Computed values

TaBi2SbO10 (P4mm) by WC (remark: doubtful: it relaxed to a cell whose proportions differ from the given one's by over 8%) => V/N 22.4 Å^3/atom
LaMg4Si3 (P4/mmm) by PET-OMAD-S (machine-learned potential) => formation energy per atom -0.31 eV atom⁻¹
Ba2FeTaO6 (P4/mmm), spins ferromagnetic by DFT-PBE => magnetic moment per atom 0.43 μB/atom
ordered Ga$_{0.5}$Al$_{0.5}$N (No. 26) by HSE06@PBE => calculated VBM–CBM gap 4.36 eV
AgBiIn (No. 44), -1% uniaxial strain along [010] by DFT-r2SCAN => longest center-to-vertex distance in the Bi coordination polyhedron 3.602 Å, mean lateral strain ε$_{lat}$ 0.394 %
MoSeTe (R3m) by DFT-r2SCAN => harmonic mean of the directional hole effective masses 0.985 m0
CrN$_{2}$W (No. 164), +2% uniaxial strain along [0001] by revTPSS (remark: doubtful) => D(E) averaged from about 0.2 eV below to about 0.2 eV above E$_{F}$ 0.650 states/eV per atom, average electron speed at the Fermi level 4.610 10⁵ m/s
GeN$_{4}$Si$_{2}$ (No. 74) by WC => V/N 8.9 Å^3/atom
CNbV (No. 156), +4.5% biaxial strain in the (11-20) plane, other dimensions held by MACE-MPA-0 (machine-learned potential) => energy relative to the unstrained structure 70.97 meV per atom, average in-plane stress (tensile positive) 17.41 GPa
2H-WS2 (P63/mmc), +3% biaxial strain in the (0001) plane, other dimensions held by HSE06@PBE => calculated VBM–CBM gap 1.15 eV [lab value: unstrained WS2 (P63/mmc): band gap = 1.4 eV (bulk, indirect)]
Zn2STe (P-4m2), -3% biaxial strain in the (001) plane by GW (G0W0 from PBE) => calculated minimum direct energy gap 1.492 eV
stannite copper cadmium tin selenide by DFT-PBEsol => lowest q = 0 optical phonon frequency ν$_{opt}$ (minus sign if imaginary) 45.44 cm^-1
Ba$_{2}$CaS$_{6}$W (No. 87), +2% biaxial strain in the (100) plane by DFT-PBEsol => energy relative to the unstrained structure 5.282 meV per atom, average in-plane stress (tensile positive) 1.792 GPa
AgBSe$_{2}$ (No. 122), at 1.5 GPa by DFT-PBEsol => lattice parameter a 5.660 Å, c lattice constant 9.140 Å, ρ$_{calc}$ 6.275 g/cc, mean nearest-neighbour distance 2.199 Å, average B-site bond length (4 nearest neighbors) 2.069 Å
BaSrHf2O6 (P4/mmm), -1% biaxial strain in the (001) plane by DFT-PBEsol => strain perpendicular to the (001) plane 0.462 %
Cd$_{4}$CuGaO$_{6}$ (No. 10) by MACE-MPA-0 (machine-learned potential) => V/N 12.8 Å^3/atom
SSn$_{3}$Te$_{7}$W (No. 6) by DFT-r2SCAN => D(E) averaged from about 0.4 eV below to about 0.4 eV above E$_{F}$ 0.440 states/eV per atom
ordered PbZr$_{0.5}$Ti$_{0.5}$O$_{3}$ (No. 160), -0.5% biaxial strain in the (0001) plane by DFT-r2SCAN => harmonic mean of the directional hole effective masses 0.659 m0, energy relative to the unstrained structure 0.636 meV per atom, average in-plane stress (tensile positive) -1.518 GPa
thallium gallium telluride (TlGaTe$_{2}$) (No. 140), on the lattice of TlInTe2 by WC => calculated minimum direct energy gap 0.720 eV
MgTa2O6 (P42/mnm), at 4 GPa by HSE06@PBE => calculated VBM–CBM gap 4.86 eV [lab value: MgTa2O6 (P42/mnm): optical gap = 4.28 eV (at an unstated temperature, from the absorption edge in transmission, on a single crystal)]
ordered Si$_{0.5}$Ge$_{0.5}$ (No. 44) by SevenNet-l3i5 (machine-learned potential) => V/N 22.0 Å^3/atom
Bi2RuFeO6 (R3), +1.6% uniaxial strain along [0001], other dimensions held by DFT-PBEsol (remark: doubtful) => energy relative to the unstrained structure 0.651 meV per atom, uniaxial stress σ (positive in tension) 1.554 GPa
defect chalcopyrite CdIn2Se4 (I-4) by DFT-PBE => V/N 30.0 Å^3/atom
strontium hafnium selenide (SrHfSe$_{3}$) (No. 221) by MACE-MPA-0 (machine-learned potential) (remark: without LO-TO splitting) => highest-frequency Γ mode without LO–TO splitting 204 cm^-1